First-principles data

r2SCAN meta-GGA gives ZnMoN<sub>2</sub> (space group No. 194) a bulk modulus of 272 GPa.
r2SCAN meta-GGA predicts that LiRhS2 (space group R-3m) has a formation energy of -0.92 eV per atom.
HSE06 hybrid DFT gives Mn<sub>4</sub>P<sub>2</sub>S (space group No. 119) a calculated band gap of 0.97 eV.
r²SCAN+U gives Li<sub>6</sub>Mn<sub>3</sub>Sn<sub>5</sub>O<sub>16</sub> (space group No. 7) a calculated band gap of 0.94 eV.
HSE06 hybrid DFT gives Li<sub>2</sub>HfTeO<sub>6</sub> (space group No. 146) a formation energy of -2.19 eV per atom.
PBEsol+DMFT at 600 K with a fixed double counting, paramagnetic predicts that Ti3AsH (space group Cmcm) has a paramagnet's gap by DMFT of 0.0 eV, a mass enhancement by DMFT of 1.2, an electronic heat capacity coefficient γ by DMFT, per formula unit of 8.5 mJ/(mol K²), a largest instantaneous local moment along one axis by DMFT of 1.66 μB and a paramagnet's largest lasting local moment along one axis by DMFT of 0.2 μB.
DFT (PBE) predicts that LiMgPdSb (space group No. 216) has a density of 5.93 g/cm³, a cohesive energy of 2.85 eV/atom and a states at Fermi level of 0.32 per eV per atom.
HSE06+D3 gives NaSbS2 (space group Pna21) a calculated least direct gap of 1.71 eV, a density of 3.81 g/cm³ and an energy above competing phases of 56 meV/atom. When NaSbS2 (alloy, Fm-3m) is measured, the smallest direct gap is 2.0 eV (film, optical absorption). When NaSbS2 (β, NaCl type, high-temperature modification, Fm-3m) is measured, the density is 3.54 g/cm³ (directly measured, not X-ray density).
r2SCAN meta-GGA gives Th4AsP2 (space group I-42d) a formation energy of -1.25 eV per atom.
DFT (PBE) gives LiSr<sub>2</sub>AlS<sub>4</sub> (space group No. 4) a volume of 23.0 Å³ per atom.
PBEsol+DMFT at 600 K with a fixed double counting gives Co2FeSe4 (space group C2/m) (double counting: fixed, kelvin: 600) a magnetic ions' share of the states at the poorer edge of the gap by DMFT, taken as 0 if there is no gap or a wide band sets it of 0.0 %.
HSEsol predicts that Zr<sub>4</sub>I<sub>5</sub>Br<sub>3</sub> (space group No. 8) has a volume of 29.1 Å³ per atom.
r2SCAN meta-GGA predicts that MnPtGa<sub>4</sub> (space group No. 131) has a calculated band gap of 0.00 eV.
r²SCAN+U gives CsCr<sub>2</sub>F<sub>6</sub> (space group No. 141) a magnetic moment of 0.78 μB per atom.
the learned potential PET-MAD, at its own relaxed structure and not DFT's gives Sc<sub>5</sub>Rh<sub>2</sub>Cd<sub>2</sub>Al<sub>3</sub> (space group No. 216) a volume in a learned potential, at its own relaxed structure of 20.59 Å³ per atom, a formation energy in a learned potential, at its own relaxed structures of -0.512 eV per atom and an energy above rivals in a learned potential, at its own relaxed structures of 197 meV per atom.
RPBE against the same structure predicts that CsCuF<sub>3</sub> (space group No. 60) (compare: structure) has an energy in RPBE above the lower structure in its try's report of -2 meV per atom.
HSE06 hybrid DFT predicts that LiBeAs (space group No. 216) has a calculated band gap of 2.41 eV.
r²SCAN+U gives MgMn<sub>3</sub>Fe<sub>8</sub>O<sub>16</sub> (space group No. 115) a density of 4.80 g/cm³ and an energy above competing phases of 11 meV/atom.
r²SCAN+U gives LiMgVF<sub>7</sub> (space group No. 5) (element: Li) a mean binding energy of the Li of 5.45 eV per atom, a mean voltage for removing all the Li of 5.45 V, a swelling with the Li, against the emptied crystal of -3.2 %, an energy above rivals with all the Li removed of 89 meV per atom and a mean voltage of taking out all its Li of 5.45 V.
r2SCAN meta-GGA predicts that Ba<sub>2</sub>Ac<sub>3</sub>As<sub>4</sub> (space group No. 164) has a density of 5.84 g/cm³, an energy above competing phases of 16 meV/atom, a cohesive energy of 4.45 eV/atom and a states at Fermi level of 0.23 per eV per atom.
r²SCANh predicts that LaBe<sub>2</sub>H<sub>7</sub> (space group No. 92) has a calculated band gap of 3.30 eV.
r2SCAN meta-GGA gives epsilon-FeO(OH) (space group Pmn21) a density of 4.48 g/cm³, an energy above competing phases of 11 meV/atom and a cohesive energy of 4.61 eV/atom. Measurements on FeO(OH) (α (goethite), Pnma) find a density of 4.269 g/cm³ (X-ray).
DFT (PBE) predicts that SbOF (space group C222) has a formation energy of -1.65 eV per atom.
HSE06 hybrid DFT predicts that Li<sub>4</sub>H(NH<sub>2</sub>)<sub>3</sub> (space group No. 1) has a calculated band gap of 5.44 eV.